Quantum ESPRESSO (PBE) run on 2H-C layer 9 µm thick doped at 2×10¹⁵ cm⁻³ (remark: an upper limit) finished: log10 of the tunnelling current at breakdown = -20 A/cm²
HSE06 run on orthorhombic SnSrO3 [#62] finished: calculated band gap = 3.54 eV [expt.: band gap 4.27 eV (orthorhombic perovskite, indirect)]
r²SCAN run on V2InCs3O8 [#164] finished: net magnetic moment = 0.00 μB per atom
r²SCAN run on PdNiF4 [#65] finished: largest atomic moment = 1.66 μB, magnetisation = 0.00 T, lead of parallel spins over the best other order = -67 meV per magnetic atom
r²SCAN run on BiCd2O2(PO4) [Pnma] finished: density = 6.50 g/cm³, energy above competing phases = -16 meV/atom, cohesive energy = 4.28 eV/atom
r2SCAN+rVV10 run on (001)-oriented TiLi4S4 surface [#23], against: water finished: semilocal ionisation energy = 7.55 eV, semilocal electron affinity = 6.25 eV
HSE06 run on KTlBr2 [R-3m] finished: calculated least direct gap = 4.11 eV
r²SCAN run on SiC: 4H-SiC with 2 C and 1 O added, and 1 Si removed, structure 36131b finished: energy from the start = -5.43 eV
r²SCAN run on ZnMgSeS [#156] finished: electronic permittivity by r2SCAN = 4.92
GGA-PBEsol run on antiperovskite GaMn3C finished: largest atomic moment = 1.14 μB, magnetisation = 0.84 T, size of the spin polarisation at Fermi level = 38 %, lead of parallel spins over the best other order = 14 meV per magnetic atom [expt.: ordered moment 1.8 μB (cubic perovskite type, for Mn, 4.2 K, antiferromagnetic state, neutron diffraction), saturation moment per atom 0.6622 μB (powder, in a saturating field, 4.2 K, high-field magnetisation)]
r²SCAN run on CaRh2Sb [Fm-3m] finished: largest atomic moment = 0.46 μB, magnetisation = 0.15 T, size of the spin polarisation at Fermi level = 41 %, lead of parallel spins over the best other order = 21 meV per magnetic atom
r2SCAN+rVV10 run on Ba11Te3Se6F4 [#166] finished: formation energy = -2.75 eV per atom
r²SCAN run on RhKGe [#62] finished: volume = 28.9 Å³ per atom
r²SCAN run on FeCu2Al7 [P4/mnc] finished: density = 4.29 g/cm³, energy above competing phases = 9 meV/atom, cohesive energy = 3.97 eV/atom, states at Fermi level = 0.24 per eV per atom [expt.: density 4.3 g/cm³ (tetragonal, β(FeCu))]
r²SCAN run on defect chalcopyrite Al2ZnSe4 finished: density = 4.27 g/cm³, energy above competing phases = -30 meV/atom, cohesive energy = 3.67 eV/atom [expt.: density 4.37 g/cm³ (direct experimental density, not x-ray)]
GGA-PBE run on BeAu [#221] finished: net magnetic moment = 0.00 μB per atom